DFT results

| crystal | symmetry | system | experiment | functional | result |
|---|---|---|---|---|---|
| InGa₆P₇ | I4̄m2, #119 | - | - | DFT-HSE06 | lattice constant a 3.898 angstrom; c-axis lattice parameter 38.75 angstrom; mass per unit volume 4.230 g/cm³; average nearest-neighbor distance 2.380 angstrom; minimum distance from Ga to its nearest neighbors 2.365 angstrom; distance from Ga to its farthest first-shell neighbor 2.374 angstrom |
| Hf₃S₅Te | P3m1, #156 | +1.2% (0001) biaxial strain | - | r2SCAN+D3(BJ) | lattice constant a 3.711 angstrom; c-axis lattice parameter 18.04 angstrom; mass per unit volume 6.355 g/cm³; average nearest-neighbor distance 2.581 angstrom; minimum distance from S to its nearest neighbors 2.515 angstrom; distance from S to its farthest first-shell neighbor 2.558 angstrom |
| ThCr2Ge2 | I4/mmm | at 7.5 GPa | ThCr2Ge2 (ThCr2Si2 type, I4/mmm) at ambient pressure: a = 4.11, c = 10.83 Å | DFT-PBEsol | lattice constant a 4.011 angstrom; c-axis lattice parameter 10.46 angstrom; mass per unit volume 9.501 g/cm³; average nearest-neighbor distance 2.561 angstrom |
| calcium peroxide | C2/c, #15 | - | CaO2 (I4/mmm): density 3.23 g/cm³ | DFT-HSE06 | lattice constant a 7.118 angstrom; b lattice parameter 3.574 angstrom; c-axis lattice parameter 6.697 angstrom; mass per unit volume 3.200 g/cm³; average nearest-neighbor distance 1.783 angstrom; cell angle beta (conventional cell) 118.6 degrees |
| PbSrPBr | R3m, #160 | under uniaxial strain of +1.5% in the [11̄00] direction | - | r2SCAN+rVV10 | lattice constant a 4.293 angstrom; c-axis lattice parameter 23.54 angstrom; mass per unit volume 5.430 g/cm³; average nearest-neighbor distance 2.948 angstrom; minimum distance from P to its nearest neighbors 2.841 angstrom; distance from P to its farthest first-shell neighbor 3.043 angstrom |
| In₄N₂PAs | Pmm2, #25 | - | - | DFT-r2SCAN | lattice constant a 3.894 angstrom; b lattice parameter 7.803 angstrom; c-axis lattice parameter 5.472 angstrom; mass per unit volume 5.924 g/cm³; average nearest-neighbor distance 2.319 angstrom; minimum distance from N to its nearest neighbors 2.247 angstrom |
| MnCo2Pt8 | C2/m | -3% biaxial strain in the (100) plane | - | DFT-PBEsol | lattice constant a 14.23 angstrom; b lattice parameter 3.724 angstrom; c-axis lattice parameter 5.898 angstrom; mass per unit volume 18.99 g/cm³; average nearest-neighbor distance 2.606 angstrom; minimum distance from Mn to its nearest neighbors 2.629 angstrom |
| K3NaAu2As2 | Pm | at 8 GPa | - | DFT-HSE06 | lattice constant a 5.685 angstrom; b lattice parameter 5.641 angstrom; c-axis lattice parameter 5.929 angstrom; mass per unit volume 6.127 g/cm³; average nearest-neighbor distance 2.771 angstrom; minimum distance from As to its nearest neighbors 2.471 angstrom |
| orthorhombic AgCNS | - | - | a = 7.043, b = 11.219, c = 4.083 Å (diffraction, on the paper's own axes); AgCNS (C2/c): density 3.746 g/cm³ | DFT-r2SCAN | lattice constant a 6.942 angstrom; b lattice parameter 11.25 angstrom; c-axis lattice parameter 4.107 angstrom; mass per unit volume 3.438 g/cm³; average nearest-neighbor distance 1.541 angstrom; minimum distance from C to its nearest neighbors 1.172 angstrom |
| Ti₃PtSi₄ | Pm, #6 | - | - | DFT-r2SCAN | lattice constant a 4.922 angstrom; b lattice parameter 3.712 angstrom; c-axis lattice parameter 6.460 angstrom; mass per unit volume 6.347 g/cm³; average nearest-neighbor distance 2.465 angstrom; cell angle beta (conventional cell) 91.15 degrees |
| Hf₂PtSe₃Te₃ | Cm, #8 | - | - | HSE06+D3 | lattice constant a 14.64 angstrom; b lattice parameter 3.849 angstrom; c-axis lattice parameter 8.909 angstrom; mass per unit volume 8.137 g/cm³; average nearest-neighbor distance 2.634 angstrom; cell angle beta (conventional cell) 107.7 degrees |
| Co2PdFe4 | I4mm | - | - | DFT-r2SCAN | lattice constant a 2.847 angstrom; c-axis lattice parameter 20.87 angstrom; mass per unit volume 8.791 g/cm³; average nearest-neighbor distance 2.466 angstrom; minimum distance from Fe to its nearest neighbors 2.414 angstrom; distance from Fe to its farthest first-shell neighbor 2.909 angstrom |
| NiAgIr₃ | Cm, #8 | - | - | DFT-PBEsol | lattice constant a 8.956 angstrom; b lattice parameter 2.713 angstrom; c-axis lattice parameter 6.610 angstrom; mass per unit volume 17.80 g/cm³; average nearest-neighbor distance 2.614 angstrom; cell angle beta (conventional cell) 120.3 degrees |
| As₄Te₃ | R3̄m, #166 | +0.8% (0001) biaxial strain | - | DFT-r2SCAN | lattice constant a 4.027 angstrom; c-axis lattice parameter 39.77 angstrom; mass per unit volume 6.087 g/cm³; average nearest-neighbor distance 2.788 angstrom; minimum distance from Te to its nearest neighbors 2.822 angstrom; distance from Te to its farthest first-shell neighbor 2.987 angstrom |
| Li₅MnPt₆ | Immm, #71 | spin-polarized, FM | - | DFT-PBEsol | lattice constant a 3.875 angstrom; b lattice parameter 7.305 angstrom; c-axis lattice parameter 11.39 angstrom; mass per unit volume 12.98 g/cm³; average nearest-neighbor distance 2.609 angstrom |
| Zr₂Ta₃Cr | R3̄m, #166 | - | - | DFT-r2SCAN | lattice constant a 5.666 angstrom; c-axis lattice parameter 12.24 angstrom; mass per unit volume 11.38 g/cm³; average nearest-neighbor distance 2.753 angstrom; minimum distance from Ta to its nearest neighbors 2.615 angstrom; distance from Ta to its farthest first-shell neighbor 3.221 angstrom |
| K5CoSeO2 | P4/mmm | - | - | DFT-PBEsol | lattice constant a 5.274 angstrom; c-axis lattice parameter 8.664 angstrom; mass per unit volume 2.518 g/cm³; average nearest-neighbor distance 2.433 angstrom |
| Fe₆GaAl₅ | Cmmm, #65 | (001)-layered antiferromagnetic order | - | DFT-PBEsol | lattice constant a 4.013 angstrom; b lattice parameter 12.04 angstrom; c-axis lattice parameter 5.724 angstrom; mass per unit volume 6.481 g/cm³; average nearest-neighbor distance 2.455 angstrom |
| beryllium ferrite | Pnma, #62 | - | - | PBE+U | lattice constant a 9.998 angstrom; b lattice parameter 5.835 angstrom; c-axis lattice parameter 4.652 angstrom |
| Ga₄Al₄TeSe₇ | P3m1, #156 | +1.5% (0001) biaxial strain | - | r2SCAN+D3(BJ) | lattice constant a 3.845 angstrom; c-axis lattice parameter 32.37 angstrom; mass per unit volume 4.276 g/cm³; average nearest-neighbor distance 2.477 angstrom; minimum distance from Ga to its nearest neighbors 2.423 angstrom; distance from Ga to its farthest first-shell neighbor 2.601 angstrom |
| Hf2NiSi2 | C2/m | +1.2% biaxial strain in the (001) plane | - | DFT-r2SCAN | lattice constant a 9.782 angstrom; b lattice parameter 3.900 angstrom; c-axis lattice parameter 9.321 angstrom; mass per unit volume 10.02 g/cm³; average nearest-neighbor distance 2.460 angstrom; minimum distance from Ni to its nearest neighbors 2.275 angstrom |
| SbAs₃Se₆ | P2₁/m, #11 | - | - | r2SCAN+D3(BJ) | lattice constant a 11.61 angstrom; b lattice parameter 3.808 angstrom; c-axis lattice parameter 12.09 angstrom; mass per unit volume 5.343 g/cm³; average nearest-neighbor distance 2.516 angstrom; cell angle beta (conventional cell) 107.4 degrees |
| HfCoGe | Pnma, #62 | - | - | DFT-r2SCAN | lattice constant a 6.446 angstrom; b lattice parameter 3.887 angstrom; c-axis lattice parameter 7.126 angstrom; mass per unit volume 11.53 g/cm³; average nearest-neighbor distance 2.487 angstrom; minimum distance from Co to its nearest neighbors 2.374 angstrom |
| TiPt₇ | I4/mmm, #139 | +0.5% (001) biaxial strain | - | DFT-r2SCAN | lattice constant a 3.953 angstrom; c-axis lattice parameter 15.65 angstrom; mass per unit volume 19.19 g/cm³; average nearest-neighbor distance 2.744 angstrom; minimum distance from Ti to its nearest neighbors 2.729 angstrom; distance from Ti to its farthest first-shell neighbor 2.795 angstrom |